First-principles data

When Gd2CuO4 (I4/mmm) is measured, the volume is 12.75 Å³/atom (diffraction).
Task: estimate the MACE-MPA-0 (machine-learned potential) result for Gd2CuO4 [I4/mmm].
Answer: volume 13.0 Å³ per atom

Measurements on Mo3P (I-42m) find a = 9.794, c = 4.827 Å (α-V3S type) and a density of 9.07 g/cm³ (α-V3S type, 298 K).
Task: estimate the PBEsol result for the molybdenum phosphide Mo₃P [I4̄2m].
Answer: lattice constant a 9.742 Å, lattice constant c 4.801 Å, density 9.296 g/cm³, mean distance to the nearest neighbour 2.453 Å, shortest distance from Mo to its first shell of neighbours 2.423 Å and longest distance from Mo to its first shell of neighbours 3.165 Å